Simulation summary

DFT-r2SCAN predicts that ThSn (Pm-3m, cubic) has a volume of 29 A^3/atom.
PBE+D3(BJ) gives In3GaSe3S (P3m1, trigonal) (-0.8% biaxial strain in the (0001) plane) a volume of 27 A^3/atom.
PET-OMat-S (machine-learned potential) gives Sn3Si3P8 (P-6, hexagonal) (at 1.5 GPa) a volume of 25 A^3/atom.
PET-OMAD-S (machine-learned potential) predicts that InAlN2 (Pna21, orthorhombic) has a volume of 13 A^3/atom.
DFT-PBEsol predicts that VTi2ZrN4 (P2/m, monoclinic) (-2% biaxial strain in the (010) plane) has a volume of 10 A^3/atom.
DFT (LDA) predicts that marcasite-type chromium diantimonide has a volume of 21 A^3/atom. Experimentally, it has a volume of 22.59 Å³/atom (diffraction).
MACE-MPA-0 (machine-learned potential) predicts that InGe2N (P63/mmc, hexagonal) has a volume of 18 A^3/atom.
PET-OMat-S+D3(BJ) (machine-learned potential) gives CuTaS3 (Pnma, orthorhombic) a volume of 19 A^3/atom. In experiments on CuTaS3 (Pnma), the volume is 19.80 Å³/atom (diffraction).
DFT (LDA) predicts that LaBiAl2O6 (P4/nbm) has a volume of 10 A^3/atom.
DFT (LDA) gives GeO2 (I-4m2) (+2% biaxial strain in the (100) plane) a volume of 17 A^3/atom. In experiments on unstrained GeO2 (P42/mnm), the volume is 9.21 Å³/atom (diffraction).
MACE-MPA-0+D3(BJ) (machine-learned potential) predicts that WMoS4 (P-3m1, trigonal) has a volume of 18 A^3/atom.
DFT-PBEsol gives TiMoC (P3m1, trigonal) a volume of 12 A^3/atom.
MACE-MPA-0+D3(BJ) (machine-learned potential) predicts that 1T-stannic selenide (+2% biaxial strain in the (0001) plane) has a volume of 26 A^3/atom. As measured, unstrained SnSe2 (P-3m1) has a volume of 25.73 Å³/atom (diffraction).
DFT (LDA) predicts that Ni6Li6Zn2SnGe (Fmm2) has a volume of 12 A^3/atom.
WC gives B1 zirconium(III) nitride a volume of 12 A^3/atom. Measurements on ZrN (Fm-3m) find a volume of 11.99 Å³/atom (diffraction).
SevenNet-l3i5 (machine-learned potential) predicts that MnP-type iridium monosilicide (Pnma, orthorhombic) has a volume of 14 A^3/atom. In the lab, it shows a volume of 13.99 Å³/atom (diffraction).